DFT results

formula, symmetry, system, theory, remark, result, experiment
MgSn3, I4/mmm, -, MS1, doubtful, density of states within about 0.2 eV of the Fermi energy 0.503 states/eV per atom; average v_F 10.27 10⁵ m/s, -
Sn3Rh2IrMn3Ti3, #44, -, r2SCAN, -, highest phonon frequency at q = 0 for the cell used in the calculation 281.1 cm^-1; formation energy referenced to the F-43m phases of TiMnRhSn and TiMnIrSn -0.404 meV per atom, -
Al4PAs2Sb, R3m, "+3% uniaxial strain along [0001], other dimensions held", PBE0, -, theoretical band gap 1.7 eV, -
Rb2CuAgZn2Se4, C2/m, -0.8% uniaxial strain along [100], r2SCAN, -, maximum first-shell Rb–neighbour separation r_max 4.477 angstrom; mean transverse strain ε_trans 0.234 %, -
ZrHf3O8, #115, under biaxial strain of -1.5% in the (100) plane, HSE06, -, theoretical band gap 6.0 eV, -
Zn3BeS3Se, #160, -, HSE06, -, theoretical minimum direct band gap 3.005 eV, -
TaPd2, Immm, -2.25% biaxial strain in the (100) plane, LDA, -, lowest zone-center optical phonon frequency (negative if imaginary) 128.6 cm^-1, -
Be2KBO3F2, #155, -, mBJ, -, theoretical minimum direct band gap 10.14 eV, optical gap = 8.43 eV (UV absorption edge)
In5Al3Ni4, #215, -, r2SCAN, -, E_form -0.2 eV/atom, -
Cu2ZrSiGe, #63, -, MACE-MPA-0 (machine-learned potential), -, polycrystalline transverse sound velocity 2.882 km s⁻¹; Debye temperature (elastic) 389.6 K, -
gallium tantalate, #65, [010] axis strained uniaxially by +3%, SevenNet-l3i5 (machine-learned potential), -, volume 12 Å^3/atom, -
La2Cr2O3Se2, I4/mmm, on the lattice of La2Cr2O3S2, r2SCAN, -, density of states within about 0.2 eV of the Fermi energy 0.238 states/eV per atom; near-E_F spin polarization 97.84 %; largest on-site spin moment 3.262 μB, -
Ti5Ru, P4/mmm, -, LDA+SOC, doubtful: it includes the strain energy of another functional's geometry, E_form -0.2 eV/atom, -
Mg4ClF7, #6, -, r2SCAN+D3(BJ), doubtful: it includes the strain energy of another functional's geometry, E_form -3.5 eV/atom, -
Au4RbCs3, #221, -, B3PW91, -, volume 51 Å^3/atom, -
Ru2YSrGe2, #99, -, PET-OMAD-S (machine-learned potential), -, Voigt–Reuss–Hill shear modulus 41.03 GPa; Hill-averaged Young's modulus 101.0 GPa; elastic constant C11 155.0 GPa; elastic constant C12 49.47 GPa; elastic constant C13 39.90 GPa; elastic constant C33 60.82 GPa, -